* Ba<sub>4</sub>O<sub>12</sub>PbZr<sub>3</sub> [Im-3m], uniaxial strain ε = -0.8% along [111]: HSE lowest optical phonon at the zone centre (negative if imaginary) 46.64 cm⁻¹
* AlIn<sub>4</sub>N<sub>5</sub> [I-4m2]: MACE-MPA-0+D3(BJ) (machine-learned potential) volume 15 Å³ per atom
* MnNNi<sub>2</sub>Pt [P4/mmm]: r²SCAN (remark: doubtful) volume 11 Å³ per atom
* LaGdCo6B4 [P6/mmm]: r²SCAN (remark: doubtful) bulk modulus 205 GPa
* Cd<sub>2</sub>MgO<sub>6</sub>Zn<sub>3</sub> [P1]: r²SCAN (remark: without LO-TO splitting) highest zone-center phonon 552 cm⁻¹
* Al<sub>7</sub>Pt [Fmmm]: r²SCAN density of states within about 0.2 eV of the Fermi level 0.299 states/eV per atom
* Ga<sub>2</sub>GeTe [I-42d]: MS-PBEl theoretical band gap 0.3 eV
* Mo<sub>2</sub>S<sub>5</sub>TeW [P3m1], (0001) in-plane biaxial strain of -0.5%: GFN1-xTB (tight binding) (remark: doubtful: it relaxed to a cell whose proportions differ from the given one's by over 8%) lowest optical phonon at the zone centre (negative if imaginary) 20.92 cm⁻¹
* gallium monophosphide [Pa-3]: LDA (remark: doubtful: it includes the strain energy of another functional's geometry) formation energy -0.3 eV per atom; vs measured: GaP (zincblende, F-43m): formation enthalpy = -102.5 kJ/mol, or -0.5312 eV/atom (300 K)
* AlAsB<sub>2</sub>P<sub>2</sub> [I-4m2]: r²SCAN volume 15 Å³ per atom
* η-AuSn<sub>4</sub> [Ccce], uniaxial strain ∥ [001]: +1.6%, transverse dimensions constant: PET-OMat-S (machine-learned potential) lowest optical phonon at the zone centre (negative if imaginary) 27.17 cm⁻¹
* NSYZn [R-3m]: rVV10 (remark: without LO-TO splitting) highest zone-center phonon 414 cm⁻¹
* S<sub>2</sub>SeSn<sub>2</sub>Te [P3m1]: vdW-DF3-opt2 formation energy -0.3 eV per atom
* AsBe<sub>2</sub>Li<sub>2</sub>P [P4mm]: GGA-PBEsol formation energy -0.5 eV per atom
* SrTiP2O8 [C2/m]: HSE volume 13 Å³ per atom; vs measured: SrTiP2O8 (C2/c): volume = 12.90 Å³/atom (293 K, diffraction)
* CdTiN2 [R-3m]: AM05 electron effective mass 1.15 electron masses
* YLuO3 [Pnma], +4.5% biaxial strain in the (001) plane: HSE theoretical smallest direct gap 5.672 eV
* CdHg<sub>3</sub>Se<sub>5</sub>Zn [Imm2]: SOGGA11 transverse speed of sound in a polycrystal 1.598 km/s, elastic Debye temperature 170.0 K
* CaAl2Se4 [I-4]: PET-OMat-S (machine-learned potential) bulk modulus 21 GPa
* delafossite AgAlO2 [R-3m], -0.5% biaxial strain in the (0001) plane: GGA-PBEsol theoretical smallest direct gap 2.809 eV
* AsMn<sub>2</sub>NSr [Cmcm]: r²SCAN electron effective mass 0.94 electron masses
* H<sub>5</sub>KNa<sub>2</sub>Zn [Immm], (001) in-plane biaxial strain of -1.5%, no out-of-plane cell relaxation: GGA-PBEsol lowest optical phonon at the zone centre (negative if imaginary) 89.25 cm⁻¹, mean electronic relative permittivity 4.504, long-wavelength refractive index (mean over directions) 2.122
* MgZn7S6O2 [P3m1]: SevenNet-l3i5 (machine-learned potential) volume 18 Å³ per atom
* AISe [R-3m], uniaxial strain ε = -1.5% along [1-100]: PET-OMAD-S (machine-learned potential) energy relative to the unstrained cell 0.992 meV/atom, uniaxial stress, positive in tension -0.967 GPa